Compound; Space group; System; experiment; Theory; Remark; Result
InGa3C3 (indium gallium carbide); P-6m2; -; -; DFT-PBEsol; -; lowest Γ-point phonon frequency excluding acoustic modes (imaginary reported as negative) 71.43 cm^-1
Fe-Co compound Fe4Co; I4/mmm; (0 0 1) surface plane, film thickness 21.4 Å; -; AM05; doubtful: it includes the strain energy of another functional's geometry; surface formation energy 3.27 J/m^2
Ag2Zn; I4/mmm; Au substituting for Zn, 1 in 9; -; DFT-PBE; -; "length of lattice vector a 2.926 angstrom; unit-cell parameter c 11.85 angstrom; mean dopant-site bond length (CN = 12) 2.859 angstrom; ΔV_atom/V_atom 0.978 %"
Cd2Hg3Se2Te3 (0 1 0) surface; Cm; film thickness 9.2 Å; -; Stillinger-Weber (force field); -; surface formation energy 0.53 J/m^2
SnGe7Si4; P3m1; -; -; DFT (LDA); -; theoretical energy gap between occupied and unoccupied states 0.000 eV
LaMn2Si2 (lanthanum manganese silicide); I4/mmm; (1 0 1) surface plane, film thickness 11.1 Å; -; PET-OMat-S (machine-learned potential); -; surface formation energy 1.61 J/m^2
CaC2-II (0 1 0) surface; -; film thickness 6.1 Å; -; DFT-r2SCAN; -; conduction band minimum below the vacuum level 2.95 eV
CoNiGeSi (0 0 1) surface; P21/m; film thickness 11.7 Å; -; DFT-PBEsol; -; surface formation energy 1.95 J/m^2
15R-ZnS (11-20) surface; R3m; film thickness 3.8 Å; -; DFT-PBE; -; "mean NN distance 2.263 angstrom; slab thickness between the outermost nuclei 2.235 angstrom; shortest interatomic distance d_min 2.263 angstrom"
ordered In0.75Al0.25P (0 1 0) surface; Cm; film thickness 8.3 Å; In0.75Al0.25P (alloy, P63mc): band gap 2.05 eV (nanostructure, 300 K, cathodoluminescence); HSE06@PBE; -; theoretical band gap E_g 2.11 eV
fcc In (1 1 0) surface; -; film thickness 11.8 Å; In (I4/mmm): work function 4.1 eV (approximate); DFT-PBE; -; work function 3.89 eV
MgZn3S3Se; R3m; In_Zn center (next to 4 S), sublattice concentration 1/12; -; DFT-PBEsol; -; ΔE_sub 1.64 eV
Fe6AlAsN2; I-42m; Al_Fe⁰ center (13-fold site), calculated in a cell of 40 atoms; -; DFT-PBEsol; -; "DOS within ~0.4 eV of E_F 0.846 states/eV per atom; electron spin polarization in an energy window around E_F -0.12 %; net magnetic moment of the simulation cell (spin only) 18.1 μB; largest atomic spin magnetic moment 1.568 μB"
FeIr3; Pm-3m; (111) surface, 6.5 Å film; -; DFT-PBEsol; doubtful; work function 5.40 eV
InSbSeTe2; R3m; freestanding sheet, 1 monolayer; -; DFT-r2SCAN; doubtful: it includes the strain energy of another functional's geometry; formation enthalpy -0.31 eV/atom
Mg2HgZn3S6 (magnesium mercury zinc sulfide); P3m1; In_Zn center (site 2 of 3), sublattice concentration 1/9; -; MACE-MPA-0+D3(BJ) (machine-learned potential); -; ΔE_sub 0.52 eV